Formula, Symmetry, System, Functional, Remark, Maximum zone-center phonon frequency (no LO-TO splitting) [1/cm], measured
Eu2 Ge1 Mg2 Si1, Pmc21, -, MACE-MPA-0 (machine-learned potential), without LO-TO splitting, 258, -
wurtzite ZnO, P63mc, +3% shear strain between [1-100] and [11-20], HSE, without LO-TO splitting, 549, "unstrained ZnO (P63mc): highest zone-centre phonon 551.7 cm⁻¹ (single crystal, 10 K, inelastic neutron scattering)"
Cd5 Hg1 Se4 Te2, P3m1, -, r²SCAN, without LO-TO splitting, 193, -
Cu4 Ge2 Zn1, P4/mmm, -, GGA-PBEsol, without LO-TO splitting, 253, -
MgPrZn, P-62m, -, PET-OMat-S (machine-learned potential), without LO-TO splitting, 235, -
Ba1 Ge2 Ir1, R-3m, -, HSE12s, without LO-TO splitting, 196, -
Cl4 K1 O2 Rb1 Ru1, I-4m2, -, r2SCAN+D3(BJ), without LO-TO splitting, 909, -
Ge1 P1 Tl1, P3m1, constrained to the AlGeP lattice, HSE, without LO-TO splitting, 456, -
Cs1 F6 Na1 Pb1, P312, -, SevenNet-l3i5 (machine-learned potential), without LO-TO splitting, 441, -
In1 S2 Sc1, P63/mmc, "biaxial ε∥ = -4.5%, (0001) plane", HSE, without LO-TO splitting, 414, -
AlB3P3As, Pm, -, LDA, without LO-TO splitting, 774, -
Ca1 Cu2, Imma, -, MACE-MPA-0 (machine-learned potential), without LO-TO splitting, 184, -
Ba2 La1 O6 Ru1, R-3, -, GGA-PBEsol, not the ground state; without LO-TO splitting, 730, -
ordered GaSe0.75S0.25, P63mc, "biaxial ε∥ = -1.2%, (0001) plane", rVV10, without LO-TO splitting, 316, "unstrained GaSe0.75S0.25 (alloy, P-6m2): highest zone-centre phonon 324.9 cm⁻¹ (300 K, Raman scattering)"
Au3 Ba1 In1, I4mm, -, HSE, without LO-TO splitting, 149, -
Cu1 F3, P6322, -, r²SCAN, without LO-TO splitting, 537, -
InGa4P5, I-4m2, -, r²SCAN, without LO-TO splitting, 381, -
AlB2P2As, Imm2, at 5 GPa, r²SCAN, without LO-TO splitting, 738, -
LiHSe, Ama2, -, GGA-PBEsol, without LO-TO splitting, 2249, -
Au1 C1 Ti2, R3m, -, PET-OMAD-S (machine-learned potential), without LO-TO splitting, 657, -
Ni1 V1, P21/m, +1.6% [010] uniaxial strain, GGA-PBEsol, without LO-TO splitting, 291, -
Heusler FeCo2Ge, -, +1.2% [110] uniaxial strain, GGA-PBEsol, without LO-TO splitting, 256, -
F6 Fr1 Os1, R-3m, -, GGA-PBEsol, without LO-TO splitting, 663, -
Ca2 Mo1 O5, C2, pressurized to 9 GPa, r²SCAN, without LO-TO splitting, 837, -